Calculated properties

crystal  space group  system  method  result  measured
W3TeO12  P1  -  r²SCAN+U  volume per atom 12.6 A^3/atom  -
ScSi  Pnma  -  G₀W₀@r²SCAN  G0W0 quasiparticle lifetime of electrons 2 eV above the Fermi level 5.9 fs; electron IMFP at 2 eV (G0W0) 2.03 nm; electron IMFP at 5 eV (G0W0) 0.4 nm; hot-hole lifetime at 2 eV (G0W0) 7.1 fs; hot-hole inelastic mean free path λ_h at 2 eV from one-shot GW 2.3 nm  -
ilmenite MgTiO3  -  -  optB86b-vdW  net spin moment 0.00 μB/atom  -
columbite FeNb2O6  -  -  r²SCAN+U  volume per atom 11.6 A^3/atom  volume = 11.47 Å³/atom (diffraction)
TiSbO4  P-1  -  r2SCAN meta-GGA  K_0 134 GPa  -
Ba2MgMoO6  Fm-3m  -  r²SCAN+rVV10  enthalpy of formation -2.96 eV per atom  -
(102)-oriented Cu2BeSiS4 surface  I-42m  -  r2SCAN meta-GGA  ionisation energy 5.46 eV  -
Zn3BeSe4  R3m  -  HSE06 hybrid DFT  computed band gap 2.83 eV  -
VNi2P3  Pmc21  -  r2SCAN meta-GGA  ρ 5.94 g/cm3; decomposition energy (negative if stable) 42 meV per atom; atomisation energy per atom 4.61 eV per atom; DOS at the Fermi level 0.44 per eV per atom  -
BiScSe3  P21/m  -  Boltzmann equation in r²SCAN+rVV10  coherence fraction κ_C/(κ_P + κ_C) at 300 K from r2SCAN BTE calculations 6.86 %; ratio of largest to smallest principal lattice thermal conductivity at 300 K from the phonon Boltzmann equation at the r²SCAN level 2.64; 300 K lattice thermal conductivity (LTC) in the lowest-κ direction from r2SCAN Boltzmann transport calculations 1.09 W/m-K; r2SCAN BTE mode-averaged phonon linewidth normalized by frequency at 300 K 2.57 %; average lattice thermal conductivity at 300 K from the Boltzmann transport equation with r2SCAN 1.97 W/m-K  -
CrNb3S6  P6322  -  r2SCAN meta-GGA  K_0 90 GPa  -
Li2SnN2  P-3m1  -  HSE06 hybrid DFT  volume per atom 9.9 A^3/atom  -
VO  Pmmn  gap: HSE06, wavelength: 589, thickness: 500  r²SCAN+U  computed E_P at the smallest direct gap 0.00 eV  -
Tc2Al  I4/mmm  -  r2SCAN meta-GGA  shear modulus G 133 GPa; Young's modulus 337 GPa  -
Cu(IO3)2  P21  -  r²SCAN+U  mean free path at which the normalized cumulative κ_ph reaches 0.5 at 300 K in r²SCAN+U BTE calculations 14.6 nm; r2SCAN+U BTE 4ph share of heat-carrying phonon scattering at T = 300 K 13.5 %; κ_L/κ_L,bulk for 50 nm grains at 300 K (r2SCAN+U) 75.6 %  -
MgBe3Te4  P-43m  -  HSE06 hybrid DFT  computed band gap 2.85 eV  -